First-principles data

Q: What does optB88-vdW give for WReS4 (Cm)?
A: The heat of formation is -0.76 eV atom⁻¹.

Task: estimate the PET-OMAD-S (machine-learned potential) result for Sc$_3$YIn$_2$Al$_3$N$_9$ (P31m).
Answer: heat of formation -1.23 eV atom⁻¹

Q: What does DFT-PBE give for HfGeO$_4$ (P2/c)?
A: The heat of formation is -2.51 eV atom⁻¹.

Task: estimate the DFT-r2SCAN result for NiAl2 (Immm) (remark: doubtful: it includes the strain energy of another functional's geometry).
Answer: heat of formation -0.40 eV atom⁻¹

Task: estimate the MACE-MPA-0 (machine-learned potential) result for a free-standing 2D crystal of SbNbSe$_4$ (P2/m) (1-layer-thick film) (remark: doubtful: it includes the strain energy of another functional's geometry).
Answer: heat of formation -0.47 eV atom⁻¹

Q: What does DFT (LDA) give for Al3GaTeSeS2 (P1)?
A: The heat of formation is -0.64 eV atom⁻¹.

Q: What does DFT-PBE give for Ta$_2$CuAl (Pmmm)?
A: The heat of formation is -0.07 eV atom⁻¹.

Q: What does DFT-r2SCAN give for Sr$_2$GaTaO$_6$ (I4/m)?
A: The heat of formation is -3.05 eV atom⁻¹.

Q: What does MACE-MPA-0 (machine-learned potential) give for Fe$_3$CoB$_4$ (Pmn2$_1$)?
A: The heat of formation is -0.38 eV atom⁻¹.

Q: What does PET-MAD-S 1.6 (machine-learned potential) give for AuCuSnBi (P3m1)?
A: The heat of formation is -0.01 eV atom⁻¹.

Task: estimate the PW91 result for HfOS (P2$_1$3) (remark: doubtful: it includes the strain energy of another functional's geometry).
Answer: heat of formation -2.63 eV atom⁻¹

Q: What does MACE-MPA-0 (machine-learned potential) give for Pd6NiPtGe4Si4 (Cm)?
A: The heat of formation is -0.49 eV atom⁻¹.

Q: What does AM05 give for Y$_4$Bi$_3$Sb (Pm$\bar{3}$m) (remark: doubtful: it includes the strain energy of another functional's geometry)?
A: The heat of formation is -0.96 eV atom⁻¹.

Q: What does DFT-PBE give for Au$_4$Ag (Immm)?
A: The heat of formation is -0.03 eV atom⁻¹.

Task: estimate the MACE-MPA-0 (machine-learned potential) result for Li$_3$Cd (Pm$\bar{3}$m).
Answer: heat of formation -0.17 eV atom⁻¹

Q: What does r2SCAN+rVV10 give for TiCrTa2O8 (Imm2)?
A: The heat of formation is -3.04 eV atom⁻¹.

Q: What does DFT-PBE give for CaCdZn$_2$O$_4$ (Amm2) (remark: doubtful: it includes the strain energy of another functional's geometry)?
A: The heat of formation is -1.61 eV atom⁻¹.

Q: What does r2SCAN+rVV10 give for MnCo$_2$Ni (Pmm2) (remark: doubtful: it includes the strain energy of another functional's geometry)?
A: The heat of formation is -0.04 eV atom⁻¹.

Task: estimate the PBE+D3(BJ) result for a free-standing 2D crystal of TiSnS$_2$Se$_2$ (Cm) (1-layer-thick film).
Answer: heat of formation -0.69 eV atom⁻¹

Task: estimate the DFT-PBEsol result for ordered Na$_{0.5}$Li$_{0.5}$NO$_3$ (R$\bar{3}$).
Answer: heat of formation -1.08 eV atom⁻¹

Q: What does DFT-PBE give for Y$_2$LuScO$_6$ (R3) (remark: doubtful)?
A: The heat of formation is -3.58 eV atom⁻¹.

Task: estimate the DFT-PBEsol result for HfSnGe$_4$Si$_2$O$_{16}$ (C2/m).
Answer: heat of formation -2.19 eV atom⁻¹

Q: What does DFT-PBE give for NaAgClBr (R3m)?
A: The heat of formation is -1.08 eV atom⁻¹.

Task: estimate the DFT-PBEsol result for c-BN (remark: doubtful: it includes the strain energy of another functional's geometry).
Answer: heat of formation -1.38 eV atom⁻¹
Experimentally, it has a formation enthalpy of -266.1 kJ/mol, or -1.379 eV/atom (cubic (c-BN), 298 K).

Q: What does DFT-PBE give for ordered LiZn$_{0.75}$Cd$_{0.25}$As (P$\bar{4}$3m)?
A: The heat of formation is -0.50 eV atom⁻¹.

Q: What does WC give for SiGeC4N8 (P-43m)?
A: The heat of formation is 0.00 eV atom⁻¹.

Task: estimate the DFT-PBE result for rocksalt TiN.
Answer: heat of formation -1.71 eV atom⁻¹
Experiment gives it a formation enthalpy of -338.1 kJ/mol (298 K).

Task: estimate the PET-MAD-S 1.6 (machine-learned potential) result for NaAgSc$_2$Te$_2$Se$_2$ (P4/mmm).
Answer: heat of formation -1.19 eV atom⁻¹

Task: estimate the DFT-r2SCAN result for CoNiGeSi (P2$_1$/m) (remark: doubtful: it includes the strain energy of another functional's geometry).
Answer: heat of formation -0.30 eV atom⁻¹

Task: estimate the DFT-PBE result for Al2CS (P3m1) (remark: doubtful: it includes the strain energy of another functional's geometry).
Answer: heat of formation -0.47 eV atom⁻¹

Q: What does PET-OMat-S+D3(BJ) (machine-learned potential) give for Hf$_2$GeN$_4$ (Imma)?
A: The heat of formation is -1.09 eV atom⁻¹.

Task: estimate the DFT-PBE result for half-Heusler TiCoSb (F$\bar{4}$3m).
Answer: heat of formation -0.66 eV atom⁻¹